1. CuZrF6 [P-1]: HSE06 hybrid DFT maximum spin magnetic moment on a single atom 0.888 μB
2. EuLiTeF [P4/nmm]: PBEsol+SOC maximum spin magnetic moment on a single atom 6.615 μB, max. abs. orbital moment on a single atom 0.098 μB
3. β1-potassium hexafluorouranate(IV): DFT-LDA maximum spin magnetic moment on a single atom 1.840 μB
4. VS3 [P-1]: HSE06+D3(BJ) maximum spin magnetic moment on a single atom 1.243 μB
5. Ca2CrSbO6 [C2/m], 120° spin-spiral state: DFT (PBEsol) maximum spin magnetic moment on a single atom 2.689 μB, magnetic energy difference ΔE vs. the FM-start calculation 12.79 meV per Cr atom [observed: Ca2CrSbO6 (P21/c): ordered moment 2.564 μB (for Cr, 2 K, neutron powder diffraction)]
6. MgMnO3 [Cmcm]: PBEsol+U (remark: not the ground state) maximum spin magnetic moment on a single atom 2.695 μB [observed: MgMnO3 (R-3): ordered moment 2.527 μB (for Mn, 3 K, powder neutron diffraction)]
7. Sr2La2CoW2O12 [R-3m]: HSE06 hybrid DFT maximum spin magnetic moment on a single atom 0.967 μB
8. UPt [Cmcm], +2.4% biaxial strain in the (001) plane: DFT-LDA (remark: doubtful: a label or description may not fit the structure that was computed) maximum spin magnetic moment on a single atom 0.479 μB
9. MgV2O5 [Cmcm], uniaxial [001] strain of +2.4%, laterally clamped: r2SCAN meta-GGA maximum spin magnetic moment on a single atom 1.028 μB, strain-induced change in total energy 3.386 meV atom⁻¹, stress along the uniaxial loading direction (positive for tension) 3.943 GPa
10. TbPtP [F-43m]: HSE06 hybrid DFT maximum spin magnetic moment on a single atom 5.934 μB
11. CrHfF6 [I4/mmm], FM state: LDA+U maximum spin magnetic moment on a single atom 3.599 μB
12. NiVO4 [P2/c], -1.5% strain applied along the [010] axis: HSE06 hybrid DFT maximum spin magnetic moment on a single atom 0.923 μB